First-principles data

[r2SCAN] MgCuAgI4 (space group Ama2, no. 40): volume = 35.3 Å³/atom
[r2SCAN] PdSn3Bi3 (space group I4mm, no. 107): density = 9.637 g/cm³, mean distance to the nearest neighbour = 3.163 Å, lattice constant a = 3.348 Å, lattice constant c = 33.49 Å, mean distance from the Sn site to its first shell of neighbours = 3.328 Å
[PBEsol] Hf2SnGeO8 (space group Pmmm, no. 47): mean electron effective mass = 0.36 m_e
[SCAN] BaCa2Al (space group Cmcm, no. 63): calculated band gap = 0.00 eV
[HSE06] USbTe (space group I4/mmm): net magnetic moment = 0.92 μB/atom; vs experimental value: USbTe (P4/nmm): saturation moment per atom 0.64 μB (5 K, spontaneous moment from easy-axis magnetisation)
[PBEsol] CuAlTe2 (space group I-42d), -3% biaxial strain in the (001) plane (remark: doubtful): mean electron effective mass = 0.11 m_e
[HISS] GeSe (space group P63/mmc), -2.4% biaxial strain in the (10-10) plane: calculated band gap = 0.00 eV; vs experimental value: unstrained GeSe (Pnma): band gap 1.13 eV (single crystal, room-temperature absorption)
[LDA] Hf5FeZn4 (space group P4/mmm, no. 123): bulk modulus = 145 GPa
[rev-vdW-DF2] CuNCO (space group P2_1/m, no. 11), (001) plane strained biaxially by +1.5%: volume = 13.9 Å³/atom
[MACE-MPA-0 (machine-learned potential)] SrNbAsO2 (space group P4/mmm, no. 123): lowest optical phonon at the zone centre (negative if imaginary) = -225.0 cm⁻¹
[PBEsol] PbCuSeF (space group P4/nmm, no. 129): mean electron effective mass = 0.28 m_e
[PET-MAD-S 1.6 (machine-learned potential)] Cu2HgSnSe4 (space group I-4, no. 82): formation energy = -0.33 eV/atom
[r2SCAN] Ag4Ge2S4TeSe (space group Cm, no. 8), (001) plane strained biaxially by +2%: mean electron effective mass = 0.14 m_e
[r2SCAN] Au5Sn4Bi (space group P3m1): density of states within about 0.2 eV of the Fermi level = 0.327 states/eV per atom
[r²SCAN-L] CdGa2SiAs4 (space group I-42m, no. 121): formation energy = -0.28 eV/atom
[r2SCAN] TaGeW2Si2 (space group Amm2, no. 38): density of states within about 0.2 eV of the Fermi level = 0.516 states/eV per atom